DFT results

compound & space group & case & experiment & method & result \\
\hline
HfGeSi$_2$O$_8$ & P3 & - & - & HSE06@PBE & calculated lowest direct bandgap 6.467 eV \\
monoclinic HfO$_2$ & P2$_1$/c & - & smallest direct gap = 5.61 eV (monoclinic, powder, 300 K, diffuse reflectance) & HSE06@PBE & calculated lowest direct bandgap 5.949 eV \\
Hf2SnS4Se2 & P3m1 & +0.75% biaxial strain in the (0001) plane & - & r2SCAN+rVV10 & calculated lowest direct bandgap 1.669 eV \\
Mg$_3$Nb$_6$O$_{11}$ & P$\bar{3}$m1 & -1.5% biaxial strain in the (0001) plane & - & DFT-HSE06 & calculated lowest direct bandgap 1.691 eV; E(ε) − E(0) 6.977 meV per atom; avg. in-plane stress (+ = tension) -6.158 GPa \\
CoAg3C6N6 & P-31m & - & - & DFT-HSE06 & calculated lowest direct bandgap 4.934 eV \\
C$_6$H$_8$N$_2$O$_2$ & P2$_1$/c & +1.2% biaxial strain in the (001) plane & - & r2SCAN+D3(BJ) & calculated lowest direct bandgap 2.493 eV \\
LuScCu$_2$O$_2$Se$_2$ & P4mm & -3% uniaxial strain along [110] & - & DFT-HSE06 & calculated lowest direct bandgap 2.373 eV; median optical transition energy 6.414 eV \\
Ba$_4$Sn$_2$SO$_7$ & C2/m & - & - & DFT-HSE06 & calculated lowest direct bandgap 3.379 eV \\
CS$_2$ & Pnma & - & - & B3LYP & calculated lowest direct bandgap 4.651 eV \\
C$_{12}$H$_4$F$_4$Cl$_2$O$_2$ & P$\bar{1}$ & at 3 GPa & - & M06-SX & calculated lowest direct bandgap 2.619 eV \\
rutile SnO2 & P42/mnm & -1.5% biaxial strain in the (100) plane & unstrained SnO2 (rutile, P42/mnm): band gap = 3.5 eV & DFT (LDA) & calculated lowest direct bandgap 1.207 eV \\
CaPdCl6 & R-3m & - & - & HSE06+D3 & calculated lowest direct bandgap 2.312 eV \\
CaAsP$_2$ & P$\bar{1}$ & - & - & DFT-r2SCAN & calculated lowest direct bandgap 1.070 eV \\
moganite (SiO2) & C2/c & +1.6% biaxial strain in the (010) plane, other dimensions held & unstrained SiO2 (P42/mnm): optical gap = 8.75 eV (single crystal, 290 K, optical absorption threshold) & DFT-PBEsol & calculated lowest direct bandgap 5.784 eV \\
Sn$_2$GeSi$_5$ & Cmm2 & - & - & WC & calculated lowest direct bandgap 0.156 eV \\
PbTi$_2$SnO$_6$ & Amm2 & -1% uniaxial strain along [100] & - & DFT-HSE06 & calculated lowest direct bandgap 2.622 eV; E(ε) − E(0) 0.503 meV per atom; uniaxial normal stress (compression negative) -1.232 GPa \\
CS$_{14}$ & R$\bar{3}$m & at 1 GPa & - & HSE06+D3 & calculated lowest direct bandgap 3.605 eV \\
C$_5$H$_4$N$_2$O$_2$ & P2$_1$/m & - & - & rVV10 & calculated lowest direct bandgap 2.716 eV \\
BaCaGeS4 & #11 & - & - & DSH & calculated lowest direct bandgap 4.366 eV; median optical transition energy 8.325 eV \\
Ba$_2$PbTiO$_6$ & Fm$\bar{3}$m & +3% biaxial strain in the (001) plane & - & GW (G0W0@PBE) & calculated lowest direct bandgap 2.191 eV \\
Hf$_2$ZrGeO$_8$ & Cmmm & - & - & M06-SX & calculated lowest direct bandgap 4.692 eV \\
BaSrCd$_4$O$_6$ & C2/m & on the lattice of BaSrCa4O6 & - & evGW0@PBEsol & calculated lowest direct bandgap 1.703 eV \\
Ge2Sn3ZnO6 & P4mm & at 0.5 GPa & - & DD-PBE0 & calculated lowest direct bandgap 1.768 eV \\
Cd$_3$Zn$_5$Te$_8$ & R3m & at 3 GPa & - & DFT-r2SCAN & calculated lowest direct bandgap 1.426 eV \\